formula, space group, case, theory, remark, result, measured
Cs4Ag2TaNbSe8, F222, -, PET-MAD-S 1.6 (machine-learned potential), -, B_0 16 GPa, -
Ti5Cr, Cmmm, -, r²SCAN, without LO-TO splitting, highest-frequency Γ mode without LO–TO splitting 281 cm⁻¹, -
LiBa2AgP2, P-6m2, -, GGA-PBEsol, -, lowest zone-centre optic mode frequency (negative when imaginary) 67.32 cm⁻¹, -
WMo3N4, P3m1, -, PET-OMat-S (machine-learned potential), without LO-TO splitting, highest-frequency Γ mode without LO–TO splitting 689 cm⁻¹, -
BaSrH3Br, C2/m, -, DFT-LDA, -, mean atomic volume 18.3 Å^3/atom, -
Cr4Ru, I4/m, -, MS-PBEl, -, density of states within about 0.2 eV of the Fermi energy 1.069 states/eV per atom, -
Sr2PdCuN, P4/mmm, -, GGA-PBEsol, -, "C33 198.3 GPa; C44 25.89 GPa; isotropically averaged Drude plasma energy 2.092 eV; Drude ħω_p (ab-plane component) 1.750 eV; bare c-axis plasma frequency ω_p,c 2.647 eV; ρ × λ (directional average) 41.47 10⁻¹⁶ Ω m²", -
Ti2WAl, P4/mmm, -, DFT-LDA, -, lowest zone-centre optic mode frequency (negative when imaginary) 191.1 cm⁻¹, -
MgPbSn2Te4, P2/m, -, GW (G0W0@HSE06), -, calculated bandgap energy 0.26 eV, -
IrNiGe2, Pmc21, -, PET-OMat-S (machine-learned potential), -, formation enthalpy -0.30 eV/atom, -
Ru2CuAl3, P2/m, -, r²SCAN, -, density of states within about 0.4 eV of the Fermi energy 0.287 states/eV per atom; highest Gamma-point phonon wavenumber of the calculated cell 393.8 cm⁻¹, -
Ba2SnF8, C2/m, -, r2SCAN+D3(BJ)-ATM, doubtful, directionally averaged hole effective mass (harmonic mean) 2.771 mₑ, -
MoTa2W3, P2/m, -, r²SCAN, -, mass per unit volume 17.01 g/cm3; average nearest-neighbour interatomic distance 2.735 Å; cell parameter a 2.787 Å; cell length b 4.527 Å; lattice parameter c 7.809 Å; lattice angle β of the conventional cell 90.16 deg, -
Al6P2As3Sb, P3m1, -, MS1, -, electron effective mass m* 0.41 mₑ, -
Ag2HgSnS3Se, Cm, -1% uniaxial strain along [010], r²SCAN, -, distance from tin to the furthest atom in its first coordination sphere 2.553 Å; mean lateral strain ε_lat 0.342 %, -
Ti2CoPb, F-43m, -, SevenNet-0 (machine-learned potential), -, C11 117.9 GPa; C12 121.9 GPa; C44 5.44 GPa, -
Sb2S2Se, R-3m, -, rVV10, -, C33 44.12 GPa; C44 23.10 GPa; VRH Poisson's ratio 0.255, -
Ca6Se5, C2/m, -, GGA-PBEsol, -, formation enthalpy -1.82 eV/atom, -
LiHgCl3, C2/m, -, optB88-vdW, -, electron effective mass m* 0.47 mₑ, -
Cu2MnSiSe4, I-42m, +0.8% biaxial strain in the (001) plane, HSE, -, strain perpendicular to the (001) plane -1.032 %, -
1T-HfS2, P-3m1, -0.75% [11-20] uniaxial strain, PET-OMat-S+D3(BJ) (machine-learned potential), -, ΔE vs. the undeformed cell 0.482 meV per atom; uniaxial stress (tension positive) -0.981 GPa, -
InAl4N3As2, R3m, at the lattice parameters of InGa4N3As2, MACE-MPA-0 (machine-learned potential), -, lowest zone-centre optic mode frequency (negative when imaginary) 48.29 cm⁻¹, -
K2MgBr2I2, I4/mmm, -, GGA-PBEsol, -, formation enthalpy -1.62 eV/atom, -
Al2InGa, P4/mmm, -, DFT-LDA, -, formation enthalpy 0.11 eV/atom, -
SrH4O2BrCl, Cm, -, HSEsol, -, mean atomic volume 18.8 Å^3/atom, -
Mg2Cd2STe3, Cm, -1.2% isotropic strain within the (001) plane, r²SCAN, -, mean atomic volume 31.2 Å^3/atom, -
BaZnS2, R-3m, -, RS-DDH, -, calculated minimum vertical band gap 5.091 eV, -
Ir2CoNi, C2/m, -0.75% [100] uniaxial strain, HSE, -, calculated bandgap energy 0.00 eV, -
rutile SnO2, P4_2/mnm, +1.5% isotropic strain within the (100) plane, PET-MAD-S 1.6 (machine-learned potential), -, mean atomic volume 12.2 Å^3/atom, unstrained SnO2 (P42/mnm): volume = 11.91 Å³/atom (diffraction)
Heusler HfPd2Sn, Fm-3m, -0.8% biaxial strain in the (001) plane, r²SCAN, -, mass per unit volume 11.99 g/cm3; average nearest-neighbour interatomic distance 2.842 Å; minimum distance from Hf to its nearest neighbors 2.842 Å; distance from hafnium to the furthest atom in its first coordination sphere 2.842 Å; strain perpendicular to the (001) plane 1.726 %, -
Sc6In2O, Fm-3m, -, PET-OMAD-S (machine-learned potential), -, B_0 77 GPa, -
Mg2LiInS4, I-42m, -, TASK, -, directionally averaged hole effective mass (harmonic mean) 0.814 mₑ, -